GaSe (gallium(II) selenide), free-standing 2D crystal, parallel-stacked bilayer, Se on top of Ga
functional: r2SCAN+D3(BJ)
conduction band minimum below the vacuum level: 3.66 eV

trigonal HfTiNb2C2N2 [P3m1, no. 156], SL with (m, n) = (1, 1)
functional: PET-OMAD-S (machine-learned potential)
formation energy from the elements: -1.17 eV/atom

rhombohedral ScTlS2 [R-3m, no. 166]
functional: DFT (PBE)
formation energy from the elements: -1.37 eV/atom

HfSSe, free-standing 2D crystal, parallel-stacked bilayer, S on top of Se
functional: PBE0@PBE
calculated E_gap: 2.07 eV

tetragonal HfTiH4 [P4/mmm, no. 123], SL with (m, n) = (1, 1)
functional: DFT (PBEsol)
N(E) within ~0.4 eV of E_F: 0.316 states/eV per atom

WS2 (tungsten disulphide), free-standing 2D crystal, bilayer, one layer rotated by 180°, S at the hollow site
functional: revPBE
conduction band minimum below the vacuum level: 3.72 eV

cubic Hf4H7O [P-43m, no. 215]
functional: DFT (PBEsol)
remark: doubtful: it includes the strain energy of another functional's geometry
formation energy from the elements: -0.89 eV/atom

rhombohedral BiScO3 (bismuth scandate) [R3m, no. 160]
functional: DFT (PBEsol)
average volume per atom: 14.5 Å3/atom
expt.: BiScO3 (C2): volume 13.73 Å³/atom (diffraction)

monoclinic SbAsSSeI2 [P2_1, no. 4], SL with (m, n) = (2, 2)
functional: PBE+D3(BJ)
electron effective mass m*: 0.30 m_0

CrPCl, free-standing 2D crystal, parallel-stacked bilayer, P on top of Cl
functional: rev-vdW-DF2
a-axis length: 3.465 Å
⟨d_NN⟩: 2.352 Å
separation of the outermost nuclei along the surface normal: 8.511 Å
center-to-center interlayer distance: 5.900 Å

orthorhombic ZrSnHf2O8 [Cmmm, no. 65], SL with (m, n) = (2, 2)
functional: SevenNet-l3i5 (machine-learned potential)
formation energy from the elements: -2.99 eV/atom

monoclinic IrPtCo2Si4 [Pm, no. 6], SL with (m, n) = (1, 1)
functional: WC
N(E) within ~0.4 eV of E_F: 0.349 states/eV per atom

BiSbSTe2, free-standing 2D crystal, 2L, parallel orientation, Te eclipsing Te
functional: MACE-MPA-0+D3(BJ) (machine-learned potential)
interlayer binding energy of the bilayer: 0.246 J m-2

rhombohedral IrNi3 [R-3m, no. 166]
functional: DFT-LDA
remark: doubtful: it includes the strain energy of another functional's geometry
formation energy from the elements: 0.14 eV/atom

CoCl2 (cobalt dichloride), free-standing 2D crystal, two monolayers stacked with a 180° twist, chlorine above deeper-lying chlorine
functional: DFT (PBEsol)
largest single-site spin moment (m_max): 2.442 Bohr magnetons

Co2NiPtCu4 [P4mm], 2 + 2 superlattice
functional: PET-OMat-S (machine-learned potential)
formation energy from the elements: 0.03 eV/atom